First-principles data

TiGeO₄ in P2₁2₁2, cell parameters taken from SnGeO₄ by DD-RSH-CAM => calculated bandgap energy 4.5 eV
D022 TaAl₃ in I4/mmm, (001)-plane biaxial strain: +2% by MACE-MPA-0 (machine-learned potential) => strain energy per atom 13.49 meV per atom, mean in-plane stress (negative in compression) 6.776 GPa
NaCaLaCl₆ in P3 by HISS => C33 61.99 GPa, C44 24.30 GPa, Voigt-Reuss-Hill Poisson ratio ν_VRH 0.302, polycrystalline longitudinal sound velocity 4.568 km/s, polycrystalline transverse sound velocity 2.434 km/s, elastic-constant Debye temperature TD 282.1 K
PtIr2CuAl4 in P4mm by r2SCAN+D3(BJ) => near-Fermi-level density of states (DOS, window half-width ≈ 0.2 eV) 0.258 states/eV per atom
Ga₃BP₄ in Pmm2 by GFN1-xTB (tight binding) => elastic-constant Debye temperature TD 427.9 K
NiAs-type TiS by PBEsol => mean atomic volume 14 Å³ per atom [measured: volume 15.18 Å³/atom (diffraction)]
Mg₂GeTe₄ in I4̄2m by PBEsol => isotropic shear modulus μ (Hill approximation) 7.93 GPa, E_Hill 21.25 GPa, C11 34.21 GPa, C12 12.58 GPa, C13 20.42 GPa
IrPt₃ in Pm3̄m, cell parameters taken from IrRh₃ by r2SCAN+rVV10 => near-Fermi-level density of states (DOS, window half-width ≈ 0.2 eV) 1.237 states/eV per atom, free-carrier plasma energy averaged over all directions 9.095 eV, direction-averaged ρλ 3.866 10⁻¹⁶ Ω m²
ZrRuFeSn in F4̄3m, under uniaxial strain of +2.4% in the [110] direction by rMS-RPBEl => mean atomic volume 16 Å³ per atom
WPd₂Ag in P4/mmm, (001)-plane biaxial strain: +0.75% by EAM (force field) => strain energy per atom 0.664 meV per atom, mean in-plane stress (negative in compression) 0.812 GPa
Ta₅Rh in Cmmm by PET-OMat-S (machine-learned potential) (remark: without LO-TO splitting) => top zone-centre optical mode 182 1/cm
rhombohedral KNbO₃, under uniaxial strain of +1.5% in the [112̄0] direction by LDA => strain energy per atom 1.395 meV per atom, uniaxial tensile stress (negative in compression) 2.976 GPa
La₄Se₃SCl₄ in Pm, (001)-plane biaxial strain: +1.2% by r2SCAN => strain energy per atom 2.510 meV per atom, mean in-plane stress (negative in compression) 1.309 GPa
CaCrMnP₂ in I4̄m2, (100)-plane biaxial strain: +3% by PET-OMat-S (machine-learned potential) (remark: without LO-TO splitting) => top zone-centre optical mode 387 1/cm
CaYZn2Ga4 in Amm2, on the lattice of CaYAu2Ga4 by HISS => near-Fermi-level density of states (DOS, window half-width ≈ 0.2 eV) 0.261 states/eV per atom
K₂VBr₃F in Immm by r2SCAN (remark: not the ground state) => E_form -2.1 eV atom⁻¹
Hf₃PtS₃Se₅ in P3m1, (0001)-plane biaxial strain: +2% by r2SCAN+rVV10 => strain energy per atom 9.437 meV per atom, mean in-plane stress (negative in compression) 3.177 GPa
Ag₂HgPbS₂TeSe in P1 by LDA => near-Fermi-level density of states (DOS, window half-width ≈ 0.2 eV) 0.231 states/eV per atom
magnesite (MgCO₃), at p = 10 GPa by HSE06 => calculated minimum direct band gap 7.568 eV
InGa5BAs7 in R3m by PBEsol (remark: without LO-TO splitting) => top zone-centre optical mode 620 1/cm
delafossite LaCuO₂ in R3̄m, (0001)-plane biaxial strain: -2.4% by HSE06 (remark: without LO-TO splitting) => top zone-centre optical mode 648 1/cm [measured: unstrained LaCuO2 (3-layer polytype, R-3m): highest zone-centre phonon 652 cm⁻¹ (powder, Raman)]
WV2TaC4 in Pmm2 by SOGGA => near-Fermi-level density of states (DOS, window half-width ≈ 0.2 eV) 0.459 states/eV per atom
MgZn2Se3 in P3m1 by HSE06 => calculated minimum direct band gap 2.644 eV, hole conductivity effective mass (directional harmonic mean) 0.354 mₑ
BaIn₄Ge₂Si in P4/mmm, cell parameters taken from BaMg₄Ge₂Si by HSE03 => near-Fermi-level density of states (DOS, window half-width ≈ 0.2 eV) 0.585 states/eV per atom
IrAlS in Pmn2₁ by SOGGA => hole conductivity effective mass (directional harmonic mean) 0.435 mₑ, isotropic shear modulus μ (Hill approximation) 81.39 GPa, E_Hill 208.9 GPa, Voigt-Reuss-Hill Poisson ratio ν_VRH 0.283, polycrystalline longitudinal sound velocity 5.525 km/s
Sr₃MgO in Pm3̄m by MS0 => mean atomic volume 30 Å³ per atom
Ba4BiAs3O10 in P1 by HISS => calculated minimum direct band gap 4.037 eV
ZnTa₂O₆ in C2/m by AM05 (remark: doubtful) => hole conductivity effective mass (directional harmonic mean) 1.883 mₑ
Ba₂LuPO₆ in Fm3̄m by HISS+SOC (remark: without LO-TO splitting) => top zone-centre optical mode 812 1/cm
RbOsF₆ in R3̄m, cell parameters taken from CsOsF₆ by HSE12 => magnetization M 0.4 μ_B/atom
HfSnS₂ in R3̄m by r2SCAN => frequency of the lowest Γ-point optical mode (negative values denote imaginary frequencies) 33.21 1/cm
Rb2NaP in P63/mmc, +1.5% biaxial strain in the (0001) plane by r2SCAN => strain energy per atom 1.666 meV per atom, mean in-plane stress (negative in compression) 0.518 GPa